DFT results

1. schreibersite (Fe3P): optB88-vdW Fe spin moment 2.18 Bohr magnetons; vs measured: ordered moment 2.12 μB (Fe3P type, for Fe, Fe(I) site, neutron diffraction)
2. pyrite FeS2 (space group Pa-3): DFT-LDA Fe spin moment 0.00 Bohr magnetons
3. gamma′-Fe4N (space group Pm-3m): PBE+U Fe spin moment 2.96 Bohr magnetons; vs measured: ordered moment 2 μB (perovskite type, for Fe, Fe(f) site)
4. Ba2BiFeS5 (space group Pnma): r2SCAN+D3 Fe spin moment 3.47 Bohr magnetons; vs measured: ordered moment 3.78 μB (for Fe, at a low temperature, by neutron diffraction, on a powder)
5. chalcopyrite FeAgSe2: rVV10 Fe spin moment 3.04 Bohr magnetons
6. rutile FeF2 (space group P4_2/mnm): optB86b-vdW Fe spin moment 3.30 Bohr magnetons; vs measured: ordered moment 4 μB (for Fe, 23 K)
7. marcasite-type FeSe2: rVV10 Fe spin moment 0.00 Bohr magnetons
8. CuAl2-type FeGe2: optB86b-vdW Fe spin moment 1.47 Bohr magnetons; vs measured: ordered moment 1 μB (for Fe, 4.2 K, approximate)